When hexagonal ReRuP (space group P-62m) is calculated with r2SCAN, the calculated electronic band gap is 0.00 eV. We ran r2SCAN on Lu2Co11Zn6 (space group R-3m) and found that its mean atomic volume is 13.4 Å3/atom. When tetragonal Cs2BeMn2Te4 (space group P4_2/nnm) is calculated with r2SCAN+rVV10, the mass density is 4.87 g/cm³, the energy relative to competing phases is 34 meV/atom and the crystal binding energy relative to isolated atoms is 3.35 eV per atom. We ran PBE on orthorhombic CaMgAu (space group Pnma) and found that its calculated electronic band gap is 0.00 eV. We ran r2SCAN on double perovskite LiBa2OsO6 and found that its heat of formation is -2.25 eV per atom. When hexagonal Ti5As3 (space group P6_3/mcm) is calculated with r2SCAN (remark: the magnetic order is undecided), the largest local moment is 0.36 Bohr magnetons, the μ_0M is 0.13 T, the Fermi-level spin polarization magnitude is 29 % and the energy of the lowest non-ferromagnetic order relative to the ferromagnetic state is 3 meV per magnetic atom. We ran r2SCAN+U on cubic Zn4Cr3O13 (space group P-43m) and found that its mean atomic volume is 26.1 Å3/atom. We ran r2SCAN+rVV10 on LiCaF3 (space group R3c) and found that its mean atomic volume is 10.9 Å3/atom. We ran r2SCAN on Mn2Zn4As2Te3 (space group I-4m2) and found that its net magnetic moment μ is 0.00 μ_B/atom. We ran r2SCAN on tetragonal Li2MnNiP2 (space group P4/nmm) and found that its mean atomic volume is 14.9 Å3/atom. When rhombohedral TiVAlB6 (space group R3m) is calculated with PBE, the mean atomic volume is 8.2 Å3/atom. When paraelectric lithium niobate is calculated with HSE06, the mean atomic volume is 10.5 Å3/atom. Experiment gives it a volume of 10.29 Å³/atom (diffraction). We ran optB86b-vdW on (Se8IBr)(IBr) (space group P1) and found that its calculated electronic band gap is 0.74 eV. When cubic Ba2ZrReO6 (space group Fm-3m) is calculated with PBE0, the calculated electronic band gap is 2.22 eV. When LiTl2InF6 (space group Fm-3m) is calculated with HSE06, the calculated min. direct gap is 5.28 eV, the calculated energy gap including spin-orbit interaction is 5.11 eV, the mass density is 6.97 g/cm³ and the energy relative to competing phases is 21 meV/atom. When Rb3As7 (space group R3m) is calculated with HSE06, the calculated electronic band gap is 1.62 eV.